{"formula": "AgAl9IrNi", "sg": "P4mm", "xc": "MACE-MPA-0 (machine-learned potential)", "remark": "without LO-TO splitting", "top optical phonon [cm-1]": 338}
{"formula": "Ag3Sn2Zn3", "sg": "Pm", "xc": "MACE-MPA-0 (machine-learned potential)", "remark": "without LO-TO splitting", "top optical phonon [cm-1]": 147}
{"formula": "AsCNbTi", "sg": "R3m", "xc": "PBEsol", "remark": "without LO-TO splitting", "top optical phonon [cm-1]": 606}
{"formula": "cubic Laves phase Ir2Y", "case": "-1.5% (001) biaxial strain", "xc": "MACE-MPA-0 (machine-learned potential)", "remark": "without LO-TO splitting", "top optical phonon [cm-1]": 227}
{"formula": "Cu3Bi", "sg": "Fm-3m", "xc": "PBEsol", "remark": "without LO-TO splitting", "top optical phonon [cm-1]": 133}
{"formula": "GeSSe", "sg": "P3m1", "case": "same cell size and shape as SnSSe", "xc": "optB88-vdW", "remark": "without LO-TO splitting", "top optical phonon [cm-1]": 283}
{"formula": "Si3Sn", "sg": "R-3m", "xc": "PBEsol", "remark": "without LO-TO splitting", "top optical phonon [cm-1]": 503}
{"formula": "Cu3S2Se", "sg": "P-6m2", "xc": "MACE-MPA-0 (machine-learned potential)", "remark": "without LO-TO splitting", "top optical phonon [cm-1]": 322}
{"formula": "wurtzite InN", "sg": "P63mc", "xc": "BLYP", "remark": "without LO-TO splitting", "top optical phonon [cm-1]": 512, "expt.": "InN (F-43m): highest zone-centre phonon = 457 cm⁻¹ (film, Raman scattering)"}
{"formula": "hexagonal diamond Si", "sg": "P6_3/mmc", "xc": "r2SCAN", "remark": "without LO-TO splitting", "top optical phonon [cm-1]": 514, "expt.": "highest zone-centre phonon = 516 cm⁻¹ (4-layer polytype, powder, Raman at room temperature)"}
{"formula": "Bi2Te3", "case": "nanosheet, +1% in-plane biaxial strain", "xc": "PBEsol", "remark": "without LO-TO splitting", "top optical phonon [cm-1]": 145}
{"formula": "Al2O6TiY", "sg": "I-42m", "xc": "MACE-MPA-0+D3(BJ) (machine-learned potential)", "remark": "without LO-TO splitting", "top optical phonon [cm-1]": 834}
{"formula": "N4NbTi2V", "sg": "R3m", "xc": "GFN1-xTB (tight binding)", "remark": "without LO-TO splitting", "top optical phonon [cm-1]": 502}
{"formula": "Mo2S7SeW2", "sg": "P3m1", "xc": "PBE+D3(BJ)", "remark": "without LO-TO splitting", "top optical phonon [cm-1]": 465}
{"formula": "C2SiZr", "sg": "R3m", "xc": "PBEsol", "remark": "without LO-TO splitting", "top optical phonon [cm-1]": 765}
{"formula": "IrCu", "sg": "P-6m2", "xc": "PBE", "remark": "without LO-TO splitting", "top optical phonon [cm-1]": 234}
{"formula": "KNbSe3", "sg": "R3m", "xc": "MACE-MPA-0+D3(BJ) (machine-learned potential)", "remark": "without LO-TO splitting", "top optical phonon [cm-1]": 220}
{"formula": "H2NiO2", "sg": "P-3m1", "case": "+0.75% biaxial strain in the (0001) plane", "xc": "rev-vdW-DF2", "remark": "without LO-TO splitting", "top optical phonon [cm-1]": 3593, "expt.": "unstrained H2NiO2 (P-3m1): highest zone-centre phonon = 3634 cm⁻¹ (powder, FTIR spectroscopy)"}
{"formula": "NaLiC2", "sg": "Imm2", "case": "+3% biaxial strain in the (010) plane, other dimensions held", "xc": "PET-OMAD-S (machine-learned potential)", "remark": "without LO-TO splitting", "top optical phonon [cm-1]": 1863}
{"formula": "Cd2SeTe", "sg": "P3m1", "case": "+2.25% biaxial strain in the (0001) plane", "xc": "LAK", "remark": "without LO-TO splitting", "top optical phonon [cm-1]": 161}
{"formula": "Ta2O5", "sg": "I4/mmm", "xc": "PBE", "remark": "without LO-TO splitting", "top optical phonon [cm-1]": 1021}
{"formula": "NbW4MoC6", "sg": "P-6m2", "xc": "PET-MAD-S 1.6 (machine-learned potential)", "remark": "without LO-TO splitting", "top optical phonon [cm-1]": 787}
{"formula": "N5Nb4V", "sg": "C2/m", "xc": "PET-OMat-S (machine-learned potential)", "remark": "not the ground state; without LO-TO splitting", "top optical phonon [cm-1]": 583}
{"formula": "GaInPSb", "sg": "Pmm2", "xc": "LDA", "remark": "without LO-TO splitting", "top optical phonon [cm-1]": 310}